First-principles data

| Crystal | Space group | System | Theory | Remark | Result | lab value |
|---|---|---|---|---|---|---|
| AsHg2I(11-20) surface | R3m | 8.9 Å thick layer | DFT (LDA) | - | average nearest-neighbor distance 2.583 Å; separation of the film's two opposite outermost atomic planes 7.422 Å; separation of the closest pair of atoms 2.476 Å | - |
| Ge3SiSn2 | P3m1 | - | PET-OMat-S (machine-learned potential) | - | E_form 0.08 eV/atom | - |
| Cd2SnO4 | Pbam | (010) surface, 10.0 Å film | DFT (LDA) | - | ionization energy 6.23 eV | - |
| RhPd2 | P-3m1 | (0001) surface, 6.7 Å film | DFT-PBEsol | - | work function 5.22 eV | - |
| WMoS4 | Cm | sheet, 2 layers | PBE+D3(BJ) | - | energy of cleavage 0.56 J/m² | - |
| Sn2S3Te | Imm2 | (110) surface, 10.9 Å film | DFT-PBEsol | doubtful: the gap is so narrow that the bands may be crossed or inverted | calculated direct band gap 0.213 eV | - |
| Ag2Br3Li | P2/m | Cd-on-Ag substitution (site 2 of 3), substitution level 1/8 | DFT-r2SCAN | - | calculated largest spacing between adjacent energy levels near the Fermi level 0.927 eV; calculated highest occupied to lowest unoccupied eigenvalue gap 0.000 eV | - |
| Al4NiZn(100) surface | I422 | 15.1 Å thick layer | DFT (LDA) | - | DOS near E_F (about ±0.2 eV) 0.381 states/eV per atom | - |
| CuAu-ordered Ga0.5Al0.5N | - | neutral Ga vacancy, 32-atom simulation cell | DFT-PBEsol | - | total magnetization of the cell 3.001 μ_B; highest spin magnetic moment among all atomic sites 0.419 μ_B | - |
| HfTa4C5 | C2/m | P substituting for C (next to 6 Ta), 1 in 15 | DFT-PBEsol | - | substitution energy E_sub 1.60 eV | - |
| CdO | F-43m | neutral Cd vacancy, supercell size: 32 atoms, chemical potential limit: O-rich | MACE-MPA-0 (machine-learned potential) | - | E_f 1.98 eV | - |
| Ni2RuSi6 | P-3m1 | - | DFT-PBEsol | - | E_form -0.43 eV/atom | - |
| SnSSe | P21/m | sheet, 2 layers | r²SCAN+D3(BJ) | - | ionization energy 6.40 eV | - |
| 2H-MoTe2 | P63/mmc | two-dimensional crystal, 2 ML | HSE06@PBE | - | E_vac − E_CBM 3.52 eV | MoTe2 (P63/mmc): electron affinity 4.14 eV (film, 5.6 nm, UPS valence edge combined with the Tauc gap) |
| ordered Al0.75Ga0.25As | Pm-3m | - | SCAN | - | DOS near E_F (about ±0.4 eV) 0.381 states/eV per atom | - |
| C2La | - | slab model of the (001) surface, approx. thickness 13 Å, Si instead of the outermost C | DFT-PBEsol | - | DOS near E_F (about ±0.2 eV) 0.376 states/eV per atom | - |
| half-Heusler BiPtY | - | Sb-on-Bi substitution, substitution level 1/8 | DFT-r2SCAN | - | cell length a 6.691 Å; mean distance between the dopant and its 4 nearest neighbours 2.837 Å; atomic volume change ΔΩ/Ω_0 -0.673 % | - |
| ordered Hf0.25Ti0.75O2 | Immm | neutral Ti vacancy (site 1 of 2), pure-element reservoirs, 36-atom supercell | MACE-MPA-0+D3(BJ) (machine-learned potential) | - | E_f 14.45 eV | - |
| In3PAs2 | Imm2 | (100) surface, 8.5 Å film | PET-OMAD-S (machine-learned potential) | - | surface energy per unit area 0.57 J/m² | - |
| B2CTe | P3m1 | two-dimensional crystal, 2 ML | rev-vdW-DF2 | - | average nearest-neighbor distance 1.801 Å; thickness t measured between outermost atomic centres 9.483 Å; mean spacing of neighbouring layers 6.319 Å | - |
| rock-salt BiY | Fm-3m | - | MACE-MPA-0 (machine-learned potential) | - | E_form -0.91 eV/atom | formation enthalpy -44 kcal/mol (NaCl type) |
| MoPt2-type Pt2V(001) surface | - | 8.4 Å thick layer | DFT-PBE | - | DOS near E_F (about ±0.2 eV) 1.309 states/eV per atom | - |
| Co | Fd-3m | - | DFT-PBEsol | - | magnetization M 1.70 μB per atom | Co (P63/mmc): saturation moment per atom 1.7 μB (0 K) |
| Al2GaSb3(010) surface | Imm2 | 19.6 Å thick layer | DFT-PBEsol | - | surface energy per unit area 0.66 J/m² | - |